Within DFT (PBEsol), orthorhombic PtPdCo3 (space group No. 44) is found to have a volume of 12.4 Å³ per atom.
Ge6SSe4Te (space group P3m1) was studied in DFT (LDA) (remark: doubtful: it includes the strain energy of another functional's geometry), where its formation energy equals -0.19 eV per atom.
Within BEEF-vdW, trigonal H2Zn2O3 (space group No. 164) is found to have a volume of 9.7 Å³ per atom.
trigonal NaBaLaBr6 (space group No. 143) was studied in M08-HX, where its theoretical band gap equals 7.20 eV.
Within DFT (r2SCAN), orthorhombic AuSi4 (space group No. 68) is found to have a density of 6.321 g/cm³, a mean distance to the nearest neighbour of 2.452 Å, a lattice constant a of 5.597 Å, a lattice constant b of 10.30 Å, a lattice constant c of 5.639 Å and a mean distance from the Si site to its 4 nearest neighbours of 2.512 Å.
Within hybrid DFT (HSE06), cubic CaTiPb2O6 (space group No. 216) is found to have a formation energy of -1.97 eV per atom.
Within DFT (r2SCAN), orthorhombic La4Ir3Zn (space group No. 25) (ε_[100] = +4.5%, uniaxial) is found to have a density of states within about 0.2 eV of the Fermi level of 0.652 states/eV per atom, an energy relative to the unstrained cell of 9.026 meV/atom and a uniaxial stress, positive in tension of 2.593 GPa.
orthorhombic SnCl3Br (space group No. 31) (under 1 GPa) was studied in PBEsol+D3(BJ), where its electron effective mass equals 0.71 electron masses.
monoclinic Ca3In2As4 (space group No. 12) was studied in DFT (r2SCAN), where its theoretical smallest direct gap equals 0.765 eV.
Within HISS, tetragonal Fe5CoPd2Ni2 (space group No. 123) (+2% equibiaxial strain in (001), other strain components zero) is found to have a density of states within about 0.2 eV of the Fermi level of 0.283 states/eV per atom, a spin polarisation near the Fermi level of -32.16 % and a largest spin moment on one atom of 3.534 μB.
Within DFT (PBEsol), rhombohedral Rb3NbSeTe3 (space group No. 160) is found to have an elastic constant C44 of 5.22 GPa.
Measurements on UO2Br (Cmcm) find a = 4.106, b = 20.2, c = 3.98 Å (diffraction, on the paper's own axes). orthorhombic UO2Br (space group No. 63) (ε_[100] = +1.6%, uniaxial) was studied in rVV10, where its lattice constant a equals 4.236 Å, its lattice constant b equals 20.10 Å, its lattice constant c equals 4.018 Å, its density equals 6.794 g/cm³, its mean distance to the nearest neighbour equals 2.350 Å and its shortest distance from Br to its first shell of neighbours equals 2.980 Å.